{"compound": "K2Na2HfTe4", "space_group": "C222", "method": "HSE06", "calculated band gap [eV]": 2.75}
{"compound": "SrIrCuZn", "space_group": "R3m", "system": "-0.5% uniaxial strain along [1-100]", "method": "PBEsol", "density of states within about 0.2 eV of the Fermi energy [states/eV per atom]": 0.449, "mean carrier speed at the Fermi energy [10⁵ m/s]": 4.779, "elastic strain energy [meV atom⁻¹]": 0.218, "σ_uniaxial (tensile > 0) [GPa]": -0.687}
{"compound": "Sc2SnSb", "space_group": "R-3m", "system": "on the lattice of Sc2SnAs", "method": "PBEsol", "remark": "without LO-TO splitting", "ω_max(Γ) [cm-1]": 296}
{"compound": "La4Au3Zn", "space_group": "#123", "system": "pressurized to 8 GPa", "method": "r2SCAN+SOC", "density of states within about 0.2 eV of the Fermi energy [states/eV per atom]": 0.772}
{"compound": "ordered TiS0.25Te1.75", "space_group": "#156", "method": "rVV10", "atomic volume [A^3/atom]": 27.4}
{"compound": "PoTeSe4", "space_group": "C2", "method": "LDA", "remark": "doubtful: it relaxed to a cell whose proportions differ from the given one's by over 8%", "largest normal-mode wavenumber at the simulation cell's Brillouin-zone center [cm-1]": 172.3}
{"compound": "Fr2NbOF5", "space_group": "#107", "system": "-1.5% axial strain in the [100] direction", "method": "r2SCAN", "elastic strain energy [meV atom⁻¹]": 0.214, "σ_uniaxial (tensile > 0) [GPa]": -0.203}
{"compound": "Li2MgCl2Br2", "space_group": "#65", "method": "r2SCAN", "a-axis lattice constant [Å]": 7.406, "lattice parameter b [Å]": 10.86, "cell parameter along the c axis [Å]": 3.744, "mass density [g/cm3]": 2.966, "mean distance to the closest neighbouring atom [Å]": 2.587}
{"compound": "Li3PTe4", "space_group": "#121", "method": "r2SCAN", "static ε_r": 8.8}
{"compound": "B19 VPt", "system": "-1.6% axial strain in the [010] direction", "method": "MEAM (force field)", "atomic volume [A^3/atom]": 13.9, "measured": "unstrained VPt (P4/mmm): volume 14.08 Å³/atom (diffraction)"}
{"compound": "ZrSiC2", "space_group": "#156", "method": "HSE06", "calculated E_g^dir [eV]": 1.515}
{"compound": "LaInTe2", "space_group": "R3m", "system": "-1% uniaxial strain along [11-20]", "method": "SCAN0", "calculated E_g^dir [eV]": 2.790}